Crystal, Symmetry, System, Theory, Remark, Result, measured
osbornite (titanium nitride), -, -, DFT-PBEsol, -, elastic constant C44 171.0 GPa; Poisson's ratio (Hill average) 0.227; longitudinal speed of sound in a polycrystal 10.15 km/s; transverse speed of sound in a polycrystal 6.032 km/s; elastic Debye temperature 945.5 K, "C44 = 163 GPa (cubic), Poisson's ratio = 0.25, longitudinal speed of sound = 9.4 km/s (Brillouin scattering), transverse speed of sound = 5.72 km/s (Brillouin scattering), Debye temperature = 650 K"
PdAl, Pm-3m, on the lattice of PdIn, DFT-PBE, -, elastic constant C44 20.86 GPa; Poisson's ratio (Hill average) 0.304; longitudinal speed of sound in a polycrystal 3.158 km/s; transverse speed of sound in a polycrystal 1.675 km/s; elastic Debye temperature 211.8 K, -
CoCu, P4/nmm, -, PET-OMat-S (machine-learned potential), -, elastic constant C44 101.9 GPa; Poisson's ratio (Hill average) 0.315; longitudinal speed of sound in a polycrystal 5.315 km/s; transverse speed of sound in a polycrystal 2.761 km/s; elastic Debye temperature 409.5 K, -
InAl₂N₂As, P3m1, -, PET-OMat-S (machine-learned potential), -, elastic constant C44 1.50 GPa, -
AlNbC₂, P6₃mc, -, PET-OMat-S (machine-learned potential), -, elastic constant C44 65.01 GPa, -
wurtzite GaN, P63mc, -, Stillinger-Weber (force field), -, elastic constant C44 97.13 GPa; Poisson's ratio (Hill average) 0.281; Vickers hardness (empirical estimate) 15.96 GPa; longitudinal speed of sound in a polycrystal 7.568 km/s; transverse speed of sound in a polycrystal 4.179 km/s; elastic Debye temperature 614.5 K, "C44 = 105 GPa (298 K), Poisson's ratio = 0.183 (298 K), Knoop hardness = 10.8 GPa (wurtzite, 300 K), longitudinal speed of sound = 7.8 km/s (from the single-crystal elastic constants), transverse speed of sound = 4.44 km/s (from the single-crystal elastic constants), Debye temperature = 600 K (wurtzite)"
CdHg₃Zn₂Te₆, P3m1, -, Stillinger-Weber (force field), -, elastic constant C44 13.82 GPa; Poisson's ratio (Hill average) 0.337; longitudinal speed of sound in a polycrystal 3.141 km/s; transverse speed of sound in a polycrystal 1.559 km/s; elastic Debye temperature 164.4 K, -
LaYAl₂O₆, P4/mmm, -, MACE-MPA-0 (machine-learned potential), -, elastic constant C44 135.9 GPa; Poisson's ratio (Hill average) 0.238; longitudinal speed of sound in a polycrystal 7.816 km/s; transverse speed of sound in a polycrystal 4.583 km/s; elastic Debye temperature 686.8 K, -
Au, Fm-3m, -, DFT (r2SCAN), -, elastic constant C44 25.98 GPa, C44 = 42.3 GPa
HfTi₄N₅, I4/m, -, PET-OMat-S (machine-learned potential), -, elastic constant C44 127.7 GPa, -
NaSr₂SiI, P4mm, -, PET-MAD-S 1.6 (machine-learned potential), -, elastic constant C44 3.72 GPa; Poisson's ratio (Hill average) 0.256, -
YAlN₂, P4̄m2, -, PET-MAD-S 1.6 (machine-learned potential), -, elastic constant C44 55.97 GPa; Poisson's ratio (Hill average) 0.369; longitudinal speed of sound in a polycrystal 6.862 km/s; transverse speed of sound in a polycrystal 3.123 km/s; elastic Debye temperature 435.0 K, -
CoRu2Si6, P-3m1, -, PET-OMat-S (machine-learned potential), -, elastic constant C44 62.16 GPa; Poisson's ratio (Hill average) 0.390; longitudinal speed of sound in a polycrystal 6.256 km/s; transverse speed of sound in a polycrystal 2.654 km/s; elastic Debye temperature 366.7 K, -
Li₂BiSbS₆, R3̄, -, PET-OMat-S (machine-learned potential), -, elastic constant C44 10.20 GPa, -
Heusler LiAg₂In, -, -, DFT-PBEsol, -, elastic constant C44 46.59 GPa; Poisson's ratio (Hill average) 0.374, -
RuNi2Si6, P-3m1, -, MACE-MPA-0 (machine-learned potential), -, elastic constant C44 36.81 GPa; Poisson's ratio (Hill average) 0.407; longitudinal speed of sound in a polycrystal 6.226 km/s; transverse speed of sound in a polycrystal 2.462 km/s; elastic Debye temperature 344.5 K, -
TaMnC, I4̄m2, -, PET-OMat-S (machine-learned potential), not the ground state, elastic constant C44 65.42 GPa, -
Cd₃SSeTe, P3m1, with the lattice vectors of Hg₃SSeTe, DFT-PBE, -, elastic constant C44 12.99 GPa; Poisson's ratio (Hill average) 0.327; longitudinal speed of sound in a polycrystal 3.353 km/s; transverse speed of sound in a polycrystal 1.700 km/s; elastic Debye temperature 179.6 K, -
SiGe, R3, -, PET-MAD-S 1.6 (machine-learned potential), -, elastic constant C44 54.37 GPa; Poisson's ratio (Hill average) 0.195; Vickers hardness (empirical estimate) 8.117 GPa; longitudinal speed of sound in a polycrystal 5.738 km/s; transverse speed of sound in a polycrystal 3.533 km/s; elastic Debye temperature 431.8 K, -
Hg₄SeTe₃, P3m1, -, PET-OMAD-S (machine-learned potential), -, elastic constant C44 10.01 GPa; Poisson's ratio (Hill average) 0.369; longitudinal speed of sound in a polycrystal 2.711 km/s; transverse speed of sound in a polycrystal 1.236 km/s; elastic Debye temperature 129.1 K, -
Cd4HgS5, R3m, -, PET-OMat-S (machine-learned potential), -, elastic constant C44 15.31 GPa, -
InGaSb₂, P3m1, -, DFT-PBEsol, doubtful, elastic constant C44 19.98 GPa; Poisson's ratio (Hill average) 0.292; Vickers hardness (empirical estimate) 3.439 GPa; longitudinal speed of sound in a polycrystal 3.700 km/s; transverse speed of sound in a polycrystal 2.005 km/s; elastic Debye temperature 211.2 K, -
B2 ScAg, Pm-3m, -, DFT (LDA), -, elastic constant C44 50.36 GPa; Poisson's ratio (Hill average) 0.360; longitudinal speed of sound in a polycrystal 4.599 km/s; transverse speed of sound in a polycrystal 2.149 km/s; elastic Debye temperature 271.7 K, -
SnNbGe2, P-4m2, -, MACE-MPA-0 (machine-learned potential), -, elastic constant C44 4.68 GPa; Poisson's ratio (Hill average) 0.465; longitudinal speed of sound in a polycrystal 3.439 km/s; transverse speed of sound in a polycrystal 0.883 km/s; elastic Debye temperature 99.14 K, -
TaWRh₆, P4/mmm, -, PET-OMat-S (machine-learned potential), -, elastic constant C44 186.1 GPa, -
In3PAs2, P3m1, -, GFN1-xTB (tight binding), -, elastic constant C44 13.49 GPa; Poisson's ratio (Hill average) 0.373; Vickers hardness (empirical estimate) 2.411 GPa; longitudinal speed of sound in a polycrystal 3.865 km/s; transverse speed of sound in a polycrystal 1.739 km/s; elastic Debye temperature 193.4 K, -
rhombohedral germanium selenide, -, -, PET-OMat-S (machine-learned potential), -, elastic constant C44 28.47 GPa; Poisson's ratio (Hill average) 0.247; longitudinal speed of sound in a polycrystal 3.482 km/s; transverse speed of sound in a polycrystal 2.019 km/s; elastic Debye temperature 231.5 K, -
NaYF₄ (sodium yttrium fluoride), R3̄m, -, PET-MAD-S 1.6 (machine-learned potential), -, elastic constant C44 30.59 GPa; Poisson's ratio (Hill average) 0.238; longitudinal speed of sound in a polycrystal 5.313 km/s; transverse speed of sound in a polycrystal 3.116 km/s; elastic Debye temperature 428.6 K, -
CoNi₂AgAl₄, P4/mmm, -, PET-OMat-S (machine-learned potential), -, elastic constant C44 96.76 GPa, -
SrMg₄Si₃, P4/mmm, -, PET-OMAD-S (machine-learned potential), -, elastic constant C44 41.50 GPa; Poisson's ratio (Hill average) 0.205; longitudinal speed of sound in a polycrystal 6.342 km/s; transverse speed of sound in a polycrystal 3.864 km/s; elastic Debye temperature 455.9 K, -
Cu₄GaVO₈, I4̄m2, -, PET-OMat-S (machine-learned potential), -, elastic constant C44 29.54 GPa, -
TiNbSi₂, P4/mmm, -, PET-MAD-S 1.6 (machine-learned potential), -, elastic constant C44 13.96 GPa; Poisson's ratio (Hill average) 0.336, -